When antifluorite lithium telluride is calculated with GGA-PBE, the volume is 23.1 Å³/atom. In experiments on it, the volume is 22.93 Å³/atom (diffraction).
We ran PET-MAD-S 1.6 (machine-learned potential) on NbMo$_{2}$ (space group No. 164) and found that its volume is 16.5 Å³/atom.
When Ba$_{2}$SrHg$_{3}$ (space group No. 164) is calculated with GGA-PBEsol, the volume is 32.8 Å³/atom.
We ran r²SCAN on NiAs-type vanadium phosphide and found that its volume is 13.3 Å³/atom. Experiment gives VP (P63/mmc) a volume of 13.62 Å³/atom (diffraction).
We ran GGA-PBEsol on Al$_{3}$AsSb$_{2}$ (space group No. 156) (-3% uniaxial strain along [0001]) and found that its volume is 26.7 Å³/atom.
We ran GGA-PBEsol on rock-salt TiC (space group Fm-3m) and found that its volume is 9.9 Å³/atom. In experiments on it, the volume is 10.13 Å³/atom (diffraction).
When MoP (space group P-6m2) (at 6 GPa) is calculated with SevenNet-0 (machine-learned potential), the volume is 14.2 Å³/atom. Measurements on MoP (P-6m2) at ambient pressure find a volume of 14.35 Å³/atom (diffraction).
We ran GGA-PBEsol on CsCl-type RuSi (space group Pm-3m) and found that its volume is 12.3 Å³/atom.